According to PBE+D3, a sheet of InSe in R3m (3-layer slab) has an electron affinity χ of 4.64 eV. In the lab, InSe (layered, R3m) shows an electron affinity of 4.45 eV (few layers).

At the PBE+D3(BJ) level, a sheet of SSeTi in R3m (3-layer slab) (remark: doubtful) shows an electron affinity χ of 5.84 eV.

According to HSE06@PBE, a sheet of OSn in Pbcm (1L) has an electron affinity χ of 2.58 eV. Measurements on OSn (P4/nmm) find an electron affinity of 3.8 eV (printed film about 4 nm thick, UPS).

According to rVV10, a sheet of Ge2SSe in P21/m (2 layers) has an electron affinity χ of 3.66 eV.

According to LDA, the (1 0 0) face of tetragonal O$_{2}$Zr (slab thickness = 9.0 Å) has an electron affinity χ of 2.49 eV. Experiment gives O2Zr (phase not stated) an electron affinity of 2.5 eV.

According to LDA, a sheet of SeTeW in Imm2 (2-layer slab) has an electron affinity χ of 3.96 eV.

According to PBEsol, a (001) film of CaO (thickness ~14 Å, Mg replacing the outermost Ca atoms) has an electron affinity χ of 2.68 eV.

At the PBEsol level, the (0 1 0) face of M'-O$_{4}$TaY in P2/c (slab thickness = 16.3 Å) shows an electron affinity χ of 3.58 eV.

At the PBEsol level, the (11-20) surface of anti-CdCl2-type Cs2O in R-3m (18.6 Å film) shows an electron affinity χ of 1.37 eV. When Cs2O (R-3m) is measured, the electron affinity is 0.6 eV (n-type).

According to PBE, a sheet of TiGaCl6 has an electron affinity χ of 5.27 eV.

According to HSE06@PBE, the (11-20) surface of alpha-AgGaO2 in R-3m (4.5 Å film) has an electron affinity χ of 4.21 eV.

According to r2SCAN+D3(BJ), a sheet of MoSSe in P3m1 (1L) (remark: doubtful) has an electron affinity χ of 3.81 eV.